perovskite CaMoO3: calculated and measured properties

### Volume
| source | value | notes |
|---|---|---|
| PBEsol | 11.58 Å³/atom | calculated |
| r2SCAN+U | 11.99 Å³/atom | calculated |
| r2SCANh | 11.82 Å³/atom | calculated |
| HSE06 | 11.82 Å³/atom | calculated |
| r2SCAN+rVV10 | 11.74 Å³/atom | calculated |
| PBE | 12.02 Å³/atom | calculated |
| vdW-DF3-opt2 | 11.71 Å³/atom | calculated |
| r2SCAN+U+rVV10 | 11.89 Å³/atom | calculated |
| r2SCAN | 11.84 Å³/atom | calculated |
| lab | 11.84 Å³/atom | diffraction |

### Formation energy
| source | value | notes |
|---|---|---|
| vdW-DF3-opt2 | -2.598 eV/atom | calculated |
| HSE06 | -2.426 eV/atom | calculated |
| r2SCANh | -2.619 eV/atom | calculated |
| PBE | -2.355 eV/atom | calculated |
| r2SCAN+U+rVV10 | -2.649 eV/atom | calculated |
| PBEsol | -2.457 eV/atom | calculated |
| r2SCAN | -2.614 eV/atom | calculated |
| r2SCAN+rVV10 | -2.667 eV/atom | calculated |
| r2SCAN+U | -2.631 eV/atom | calculated |
| lab | -296 kcal/mol, or -2.57 eV/atom | formation enthalpy, 298 K |
| lab | -299.4 kcal/mol, or -2.597 eV/atom | formation enthalpy, 298 K |
| lab | -1238 kJ/mol, or -2.566 eV/atom | formation enthalpy |

### Thermal expansion at 300 K
| source | value | notes |
|---|---|---|
| r2SCAN+U, quasi-harmonic to first order | 7.8 10⁻⁶/K | calculated |
| r2SCAN+U | 8 10⁻⁶/K | calculated |
| lab | 11 10⁻⁶/K | perovskite, 300 to 1273 K, oxygen-deficient, in air, N2 or H2 |

### Density
| source | value | notes |
|---|---|---|
| HSE06 | 5.17 g/cm³ | calculated |
| r2SCANh | 5.17 g/cm³ | calculated |
| PBEsol | 5.28 g/cm³ | calculated |
| vdW-DF3-opt2 | 5.22 g/cm³ | calculated |
| r2SCAN | 5.16 g/cm³ | calculated |
| r2SCAN+U | 5.1 g/cm³ | calculated |
| r2SCAN+U+rVV10 | 5.14 g/cm³ | calculated |
| PBE | 5.09 g/cm³ | calculated |
| r2SCAN+rVV10 | 5.21 g/cm³ | calculated |
| lab | 5.171 g/cm³ | perovskite type, X-ray cell volume |